With r²SCAN, we obtain for the titanium manganese boride TiMnB (P-62m) a magnetization M of 0.55 Bohr magnetons per atom.
With r2SCAN+rVV10, we obtain for the manganese rhodium germanide MnRhGe (Pnma) a calculated VBM–CBM gap of 0.00 eV.
Calculations on Li2CoSiO4 (I-42m) (gap: HSE06, wavelength: 589, thickness: 500) with r2SCAN+U with independent particles and HSE06's gap, where absorption reaches 1 per μm (remark: by direct transitions alone, 0.17 eV above the indirect gap) yield a photon energy at α = 1 × 10⁴ cm⁻¹ of 4.75 eV.
With r²SCAN, we obtain for the aluminum ruthenium oxide AlRuO4 (Pnc2) a calculated density of 5.52 g/cc, an energy relative to competing phases of 19 meV per atom and a cohesive energy Ec of 5.51 eV atom⁻¹.
Calculations on the thallium lutetium selenide TlLuSe2 (R-3m) with DD-RSH-CAM with spin-orbit coupling yield a calculated VBM–CBM gap of 1.47 eV.
Calculations on the rubidium tantalum sulfide RbTaS3 (Cmc21) with r²SCAN yield a volume per atom of 29.3 Å³/atom.
With DD-RSH-CAM with spin-orbit coupling, we obtain for BaCd(N3)4 (I-42m) a calculated DD-RSH-CAM minimum direct gap minus fundamental gap of 0.00 eV.
Calculations on K2AgSb (Cmcm) with HSE06 yield an enthalpy of formation of -0.47 eV atom⁻¹.
Calculations on SbAsCl5F3 (Cm) with r2SCAN+D4 yield a volume per atom of 25.4 Å³/atom.
With r²SCAN, we obtain for Sm8Ag31In9 intermetallic (R3m) a volume per atom of 20.5 Å³/atom.
Calculations on Hf4ZrTe2S8 (P3m1) with r²SCAN yield a calculated VBM–CBM gap of 0.00 eV.
With r2SCAN+rVV10, we obtain for YBiTeS2 (R3m) a magnetization M of 0.00 Bohr magnetons per atom.
Calculations on the sodium palladium hydride NaPd2H2 (P-3m1) with r²SCAN yield a calculated density of 7.12 g/cc, a cohesive energy Ec of 2.99 eV atom⁻¹ and a total density of states (TDOS) at EF of 0.199 per eV per atom.
Calculations on Cs2KFeF6 double perovskite with HSE06 yield a calculated VBM–CBM gap of 5.34 eV.
Calculations on the lithium gallium tin selenide LiGaSnSe4 (I-4) with a fit to the RPA's screening (on r2SCAN's bands) yield a range-separation parameter μ of 1.17 Å⁻¹.
Calculations on Ca7Al intermetallic (Fm-3m) with GGA-PBE yield a volume per atom of 37.4 Å³/atom.
With HSE06, we obtain for the thallium copper molybdenum fluoride Tl2CuMoF6 (Fm-3m) a volume per atom of 16.2 Å³/atom.
With r²SCAN, we obtain for the zirconium iron phosphide Zr2FeP2 (P63/mmc) (spin polarisation off) a calculated density of 6.28 g/cc, a cohesive energy Ec of 5.66 eV atom⁻¹ and a total density of states (TDOS) at EF of 0.394 per eV per atom.
Calculations on NO3 (Fmmm) (no spin) with r2SCAN+D4 yield a calculated density of 1.68 g/cc.
Calculations on the tungsten molybdenum chloride WMoCl6 (P312) with r2SCAN+U+rVV10 yield a magnetization M of 0.00 Bohr magnetons per atom.
With r2SCAN+U, we obtain for Ni2Cr2O7 (C2/m) an enthalpy of formation of -1.56 eV atom⁻¹.
Calculations on Bi2Mn3O8F2 (C2/m) (double counting: following, kelvin: 600) with PBEsol+DMFT at 600 K, paramagnetic yield a gap in the paramagnetic DMFT spectral function of 2.1 eV, a largest screened local moment along one axis from paramagnetic DMFT of 3.0 μB and a max. local √⟨m_z²⟩ (DMFT) of 3.15 μB.
With r2SCAN+rVV10, we obtain for PbHg3Br5 (I4/mmm) a magnetization M of 0.00 Bohr magnetons per atom.
In experiments on ThOSe (P4/nmm), the volume is 18.88 Å³/atom (100 K, diffraction). With r²SCAN, we obtain for ThOSe (P4/nmm) a volume per atom of 19.2 Å³/atom.